First-principles data

* PbCd2SeTe2 (space group P3m1): r²SCAN volume 36.5 Å³/atom
* PbCdSe2 (space group P3m1), at p = 6 GPa: HSE lattice parameter a 4.163 Å, lattice constant c 23.73 Å, density 6.679 g/cc, ⟨dNN⟩ 2.670 Å, minimum first-shell distance around Cd 2.553 Å, distance from Cd to its farthest first-shell neighbor 2.611 Å
* NbW3SSe7 (space group P3m1), at p = 3 GPa: HSE06+D3(BJ) calculated energy band gap 0.00 eV
* YPdSb2 (space group P4/nmm): r²SCAN volume 23.6 Å³/atom
* TaMo2 (space group Fd-3m): GGA-PBEsol lowest optical-branch frequency at the BZ center (negative for an imaginary mode) 108.4 cm-1
* InAg2Sn4 (space group C2/m): rev-vdW-DF2 calculated energy band gap 0.00 eV
* CaRuC (space group P4/nmm), at p = 6 GPa: GGA-PBEsol volume 16.6 Å³/atom
* PtNi6AgAl8 (space group Cmmm): PET-OMat-S (machine-learned potential) (remark: without LO-TO splitting) highest phonon wavenumber at q = 0 (without LO–TO splitting) 353 cm-1
* Ca2GeS4 (space group P21/m), +2.4% axial strain in the [001] direction: r²SCAN energy difference ΔE with respect to the unstrained lattice 2.654 meV/atom, σ (uniaxial, tension positive) 1.622 GPa
* ordered CdSe0.5Te0.5 (space group P3m1), +3% shear deformation between [0001] and [11-20]: r²SCAN energy difference ΔE with respect to the unstrained lattice 1.070 meV/atom, shear stress 0.357 GPa
* NaMgBiI6 (space group P312): MACE-MPA-0 (machine-learned potential) lowest optical-branch frequency at the BZ center (negative for an imaginary mode) 29.34 cm-1
* Cd2SnHg3Te6 (space group Cm), at p = 6 GPa: WC N(E) within ~0.4 eV of EF 0.303 states/eV per atom
* NbMoRu2Co4 (space group Cmmm): SevenNet-0 (machine-learned potential) (remark: without LO-TO splitting) highest phonon wavenumber at q = 0 (without LO–TO splitting) 229 cm-1
* FePtSe4 (space group P21/c): GGA-PBEsol (remark: doubtful) density 9.110 g/cc, ⟨dNN⟩ 2.369 Å, lattice parameter a 5.933 Å, unit-cell parameter b 5.906 Å, lattice constant c 5.897 Å, interaxial angle β in the conventional cell 90.57 °
* CrB2 (space group R-3m): HSE N(E) within ~0.2 eV of EF 0.205 states/eV per atom
* ScAl3C3 (space group P63/mmc): PET-OMat-S (machine-learned potential) volume 11.7 Å³/atom; vs experiment: volume 11.68 Å³/atom (diffraction)
* SiO2 (space group P1), +2% uniaxial strain along [100]: B3LYP calculated energy band gap 7.78 eV; vs experiment: unstrained SiO2 (quartz, P3121): band gap 9.0 eV (approximate)
* W3Ti2Si2C7 (space group R3m), +2% axial strain in the [0001] direction: PET-OMat-S (machine-learned potential) energy difference ΔE with respect to the unstrained lattice 3.872 meV/atom, σ (uniaxial, tension positive) 5.275 GPa
* Fe3Pt2Ni (space group P3m1): GGA-PBEsol ΔHf 0.01 eV per atom
* Ir3Ag4Cu (space group P2/m): r²SCAN density 14.36 g/cc, ⟨dNN⟩ 2.660 Å, lattice parameter a 5.047 Å, unit-cell parameter b 2.679 Å, lattice constant c 9.171 Å, interaxial angle β in the conventional cell 92.39 °
* Rb2AgCoCl6 (space group P-3m1): DFT-LDA lowest optical-branch frequency at the BZ center (negative for an imaginary mode) 58.02 cm-1
* Cu3N (space group Pm-3m), +5.4% shear deformation between [001] and [110]: GAM calculated energy band gap 0.62 eV; vs experiment: unstrained Cu3N (Pm-3m): band gap 1.75 eV
* Si3GeO8 (space group Immm): HSE calculated energy band gap 6.08 eV
* In2Ga5As5Sb2 (space group R3m), at 4 GPa: r²SCAN lattice parameter a 4.113 Å, lattice constant c 70.70 Å, density 5.753 g/cc, ⟨dNN⟩ 2.469 Å, minimum first-shell distance around Ga 2.407 Å, distance from Ga to its farthest first-shell neighbor 2.587 Å